Calculated properties

When PdCo2RuGe2 (P-6m2) (at 20 gigapascals) is calculated with GGA-PBE, the change in volume is -9.363 %.
We ran PET-MAD-S 1.6 (machine-learned potential) on rock-salt indium(III) arsenide and found that its elastic Debye temperature is 245.7 K. When InAs (sphalerite, F-43m) is measured, the Debye temperature is 249 K.
We ran r²SCAN on Mg2SnGeO6 (R3) and found that its mean electron mass is 0.29 m_e.
We ran PBE+D3 on PbGeC2 (P-4m2) (-2% [110] uniaxial strain) and found that its lowest optical phonon at the zone centre (negative if imaginary) is 139.4 cm⁻¹.
We ran SevenNet-l3i5+D3(BJ) (machine-learned potential) on Ga4TeSe2S (P3m1) and found that its shear modulus (Hill average) is 10.92 GPa, its Young's modulus (Hill average) is 29.07 GPa, its elastic constant C11 is 62.41 GPa, its elastic constant C12 is 27.39 GPa, its elastic constant C13 is 13.88 GPa and its elastic constant C33 is 37.12 GPa.
We ran PBE+D3(BJ) on Ga2B3N4P (R3m) and found that its volume is 9.1 Å³/atom.
We ran rVV10 on MnNBr (P-6m2) (at 4 gigapascals) (remark: not the ground state) and found that its volume is 17.3 Å³/atom.
We ran GGA-PBE on Ba2SbTaO6 (P4/mmm) and found that its density of states within about 0.2 eV of the Fermi level is 0.109 states/eV per atom.
When tetragonal hafnium dioxide is calculated with DFT-LDA, the mean electronic relative permittivity is 5.043. Experimentally, HfO2 (phase not stated) has an electronic permittivity of 4 (refractive index squared).
When SnO (Fm-3m) is calculated with WC (remark: doubtful: it includes the strain energy of another functional's geometry), the energy relative to the P4/nmm structure is 446.8 meV/atom.
We ran GGA-PBEsol on SnSi5Ge6 (P3m1) (biaxially strained by +3% in the (0001) plane, cell otherwise fixed) and found that its energy relative to the unstrained cell is 21.53 meV/atom and its mean in-plane stress, positive in tension is 4.857 GPa.
We ran GGA-PBEsol on SrAlSiH (P3m1) and found that its computed band gap is 0.43 eV. Measurements on it find a band gap of 0.63 eV (powder, optical absorption).
We ran r²SCAN on Ti2NbCN2 (Amm2) (+0.5% biaxial strain in the (100) plane) and found that its density of states within about 0.4 eV of the Fermi level is 0.372 states/eV per atom, its energy relative to the unstrained cell is 0.964 meV/atom and its mean in-plane stress, positive in tension is 3.441 GPa.
When YGaO3 (C2/m) is calculated with GGA-PBEsol, the energy of formation is -2.78 eV/atom.
When CdZnTe2 (P3m1) is calculated with GGA-PBEsol, the lattice constant a is 4.435 Å, the lattice constant c is 21.89 Å, the density is 5.785 g/cm³ and the mean distance to the nearest neighbour is 2.696 Å.
We ran PET-OMat-S (machine-learned potential) on LuOs2Si2 (I4/mmm) (-3% isotropic strain within the (100) plane) and found that its energy relative to the unstrained cell is 33.25 meV/atom and its mean in-plane stress, positive in tension is -11.25 GPa.
When wurtzite gallium(III) phosphide (shear strain of +2.4% between the [11-20] and [0001] directions) is calculated with GFN1-xTB (tight binding), the energy relative to the unstrained cell is 1.283 meV/atom and the shear stress is 0.767 GPa.
We ran DFT-LDA on Ni2GeSi (P21/m) and found that its density of states within about 0.2 eV of the Fermi level is 0.288 states/eV per atom.
When SrGa2 (P6/mmm) (on the lattice of CaGa2) is calculated with GGA-PBEsol (remark: doubtful), the density of states within about 0.2 eV of the Fermi level is 0.503 states/eV per atom and the mean Fermi velocity is 6.126 10⁵ m/s.
We ran SevenNet-l3i5 (machine-learned potential) on PbLaAlO4 (I4mm) and found that its bulk modulus is 139 GPa.
When AgCuS (Cmcm) is calculated with DFT-LDA, the lattice constant a is 3.837 Å, the lattice constant b is 6.721 Å, the lattice constant c is 7.894 Å, the density is 6.638 g/cm³ and the mean distance to the nearest neighbour is 2.282 Å. In experiments on it, a = 4.06, b = 6.66, c = 7.99 Å (diffraction, on the paper's own axes) and the density is 6.26 g/cm³ (stromeyerite, from X-ray cell).
We ran GGA-PBEsol on β-germanium monotelluride (+1.5% isotropic strain within the (001) plane) and found that its density is 6.271 g/cm³, its mean distance to the nearest neighbour is 2.946 Å, its shortest distance from Ge to its first shell of neighbours is 2.946 Å, its longest distance from Ge to its first shell of neighbours is 2.998 Å and its strain normal to the (001) plane is -0.055 %. In experiments on unstrained GeTe (β, cubic, Fm-3m), the density is 6.19 g/cm³.
When Cr2AlAs (P2_1) (+3% isotropic strain within the (100) plane) is calculated with GGA-PBE (remark: doubtful), the density of states within about 0.2 eV of the Fermi level is 0.768 states/eV per atom, the spin polarisation near the Fermi level is 10.66 % and the largest spin moment on one atom is 1.594 μB.
We ran HSE06@PBE on ZrSiC2 (P6_3mc) and found that its computed band gap is 1.61 eV.